Simulation summary

At the GFN1-xTB (tight binding) level, Ga4Al3SbAs6 in R3m (pressure: 1.5 GPa) shows a mean atomic volume of 23.1 Å³ per atom. At the r2SCAN+D3(BJ) level, a sheet of ordered Mg0.5Cd0.5Cl2 (in-plane εxx = εyy = +1.5%) shows an EA of 3.31 eV. At the DFT (LDA) level, WNb in Pm-3m (pressure: 8 GPa) (remark: without LO-TO splitting) shows a highest optical phonon frequency at Γ of 250 cm^-1. At the DFT (PBE) level, Ba2O3 in I41md shows a single-crystal elastic constant C33 of 104.7 GPa, a single-crystal elastic constant C44 of 17.20 GPa, a Poisson's ratio (Voigt–Reuss–Hill average) of 0.319, a polycrystalline P-wave velocity of 3.972 km s⁻¹, a transverse sound velocity vt of the polycrystalline aggregate of 2.050 km s⁻¹ and a θD from elastic constants of 252.8 K. According to DFT (r2SCAN), ordered PbS0.5Te0.5 in P4/nmm has a lattice parameter a of 4.452 Å, a lattice constant c of 12.50 Å, a crystallographic density Dx of 7.695 g/cm3, a mean distance to the closest neighbouring atom of 2.996 Å, a minimum distance from S to its nearest neighbors of 2.930 Å and a maximum first-shell bond length around sulfur of 3.149 Å. According to DFT (PBE), Nb3Mo3Co7 in R3m has a mean atomic volume of 13.2 Å³ per atom. At the rSCAN level, rutile CrO2 in P42/mnm shows a calculated band gap Eg of 0.00 eV. At the SevenNet-l3i5 (machine-learned potential) level, TiMoN in P3m1 shows a GH of 87.89 GPa, a Hill-averaged Young's modulus of 238.3 GPa, a single-crystal elastic constant C11 of 400.0 GPa, a single-crystal elastic constant C12 of 184.6 GPa, a single-crystal elastic constant C13 of 213.4 GPa and a single-crystal elastic constant C33 of 472.5 GPa. At the DFT (PBEsol) level, 4H-SiC in P63mc (at 2.5 GPa) shows a lattice parameter a of 3.065 Å, a lattice constant c of 10.03 Å, a crystallographic density Dx of 3.263 g/cm3, a mean distance to the closest neighbouring atom of 1.877 Å, a minimum distance from Si to its nearest neighbors of 1.875 Å and a maximum first-shell bond length around silicon of 1.886 Å. In the lab, SiC (4H, P63mc) at ambient pressure shows a = 3.081, c = 10.085 Å and a density of 3.21 g/cm³. At the DFT (PBE) level, Al4ZrC4 in P-3m1 shows a mean atomic volume of 11.9 Å³ per atom. At the GW (G0W0@LDA) level, ordered W0.5Mo0.5S2 in P-6m2 shows a calculated band gap Eg of 1.28 eV. As measured, W0.5Mo0.5S2 (alloy, P63/mmc) has a band gap of 1.4 eV (photoluminescence at ambient conditions). According to hybrid DFT (HSE06), GaAlPSb in R3m ((10-10) in-plane biaxial strain of +1.5%) (remark: doubtful: the step to a band edge, which was taken from another method's bands, may not hold here) has a calculated direct band gap of 0.913 eV. According to HSE06@PBE, PbZnTe2 in P3m1 has a calculated direct band gap of 1.380 eV. According to DFT (r2SCAN), Pb3ZrHf2O9 in Cmmm (remark: doubtful) has an electron effective mass m* of 0.29 mₑ. According to SevenNet-l3i5 (machine-learned potential), Sc4GeAlC2 in P-6m2 has a lowest q = 0 optical phonon frequency ν_opt (minus sign if imaginary) of 81.13 cm^-1. At the MACE-MPA-0+D3(BJ) (machine-learned potential) level, Bi2TeSe in P3m1 shows a GH of 18.02 GPa, a Hill-averaged Young's modulus of 47.43 GPa, a single-crystal elastic constant C11 of 72.05 GPa, a single-crystal elastic constant C12 of 28.31 GPa, a single-crystal elastic constant C13 of 33.73 GPa and a single-crystal elastic constant C33 of 53.25 GPa.